1. CrSrPO2 in No. 123, at 4 GPa: GGA-PBEsol DOS near EF (about ±0.2 eV) 0.600 states/eV per atom
2. V2RbCsN4 in No. 216, -3.6% biaxial strain in the (001) plane: GGA-PBEsol strain energy 17.37 meV/atom, mean in-plane stress σ∥ (positive = tensile) -4.380 GPa
3. Ba2SrUO6 in R-3: PBEsol+U+D4 V/N 16.9 Å³ per atom
4. PdCo2Fe4Mn in No. 123: MACE-MPA-0 (machine-learned potential) enthalpy of formation 0.08 eV atom⁻¹
5. LaCsSTe in No. 160: SCAN (remark: doubtful: it includes the strain energy of another functional's geometry) enthalpy of formation -1.93 eV atom⁻¹
6. TiHf2S5Se in No. 156: MN15-L direction-averaged hole mass mh (harmonic mean) 0.334 mₑ, median of the optical transition energies 3.813 eV
7. BiPd12Y2As in No. 139: GGA-PBEsol enthalpy of formation -0.52 eV atom⁻¹
8. HfCrCN in No. 119: r2SCAN+rVV10 DOS near EF (about ±0.4 eV) 0.242 states/eV per atom, spin polarization ratio near the Fermi energy 41.76 %, maximum atom-resolved spin moment 2.553 Bohr magnetons
9. ordered Rb0.4Na0.6Br in No. 12, +0.5% uniaxial strain along [001]: GGA-PBEsol direction-averaged hole mass mh (harmonic mean) 1.248 mₑ, strain energy 0.027 meV/atom, σ (uniaxial, tension positive) 0.101 GPa
10. rhombohedral barium bismuth oxide in No. 148, +2.4% shear strain between [0001] and [11-20]: HSE (remark: doubtful: the cells may differ in a second way, such as a distortion that only some of them made, so their differences needn't come from the stated change) computed electronic band gap 0.90 eV
11. GaTlF6 in No. 148: HSE enthalpy of formation -2.32 eV atom⁻¹
12. BAl6N6Sb in No. 160: r²SCAN DOS near EF (about ±0.4 eV) 0.069 states/eV per atom
13. GaCr4Te4Se4 in No. 216: r²SCAN (remark: doubtful: a missing or small moment may come from starting with too little spin, or none) DOS near EF (about ±0.4 eV) 0.678 states/eV per atom
14. MnPd in P4/mmm, +1% biaxial strain in the (001) plane: r²SCAN (remark: not the ground state) DOS near EF (about ±0.2 eV) 0.432 states/eV per atom, Fermi velocity averaged over the Fermi surface 6.694 10⁵ m/s, spin polarization ratio near the Fermi energy -31.24 %, maximum atom-resolved spin moment 4.149 Bohr magnetons, strain energy 1.537 meV/atom, mean in-plane stress σ∥ (positive = tensile) 1.008 GPa [expt.: unstrained MnPd (CuAuI type, P4/mmm): ordered moment = 4.4 μB (for Mn, 298 K, neutron diffraction)]
15. RbVN2 in Fd-3m: SCAN+rVV10 (remark: doubtful) direction-averaged hole mass mh (harmonic mean) 0.285 mₑ
16. Al4GaPAs4 in No. 44: r²SCAN length of lattice vector a 3.983 Å, lattice parameter b 19.92 Å, lattice parameter c 5.631 Å, density 3.778 g/cc, mean nearest-neighbour distance 2.421 Å
17. Co4P4Se3S in No. 146: PET-OMAD-S (machine-learned potential) V/N 13.7 Å³ per atom
18. Hg4ZnSeTe4 in Cm: Stillinger-Weber (force field) lowest q = 0 optical phonon frequency ν_opt (minus sign if imaginary) 40.86 1/cm
19. C20H14N4 in No. 2, at 6 GPa: PET-OMAD-S+D3(BJ) (machine-learned potential) V/N 7.4 Å³ per atom [expt.: C20H14N4 (P-1) at ambient pressure: volume = 10.10 Å³/atom (150 K, diffraction)]
20. HgZnCuBSe4 in No. 82: GGA-PBEsol computed min. direct gap 0.267 eV
21. Bi2CdO6 in No. 162: WC DOS near EF (about ±0.2 eV) 0.351 states/eV per atom
22. PdZrSb in No. 62: HSE computed electronic band gap 0.00 eV
23. NiTiGe in No. 189, +1.6% biaxial strain in the (10-10) plane: DFT-LDA DOS near EF (about ±0.2 eV) 0.721 states/eV per atom
24. C7H10O5 in P21: PET-MAD-S 1.6+D3(BJ) (machine-learned potential) V/N 8.8 Å³ per atom [expt.: volume = 8.64 Å³/atom (293 K, diffraction)]